Computed values

| formula | symmetry | case | theory | remark | result | measured |
|---|---|---|---|---|---|---|
| La3Li4LuO4 | I4mm, tetragonal | - | r2SCAN+D3(BJ) | - | N(E) within ~0.4 eV of EF 0.446 states/eV per atom | - |
| Pt4Pd6LiAu | I4/mmm | - | PBEsol | without LO-TO splitting | highest Γ-point phonon frequency 344 cm^-1 | - |
| K2O8PbSe2 | R-3m, rhombohedral | - | PET-OMat-S+D3(BJ) (machine-learned potential) | - | average volume per atom 16 A^3/atom | - |
| tetragonal perovskite O3RuSr | I4/mcm, tetragonal | uniaxial strain ε = -1% along [001] | mBEEF | - | average volume per atom 12 A^3/atom | unstrained O3RuSr (Pnma): volume 12.08 Å³/atom (diffraction) |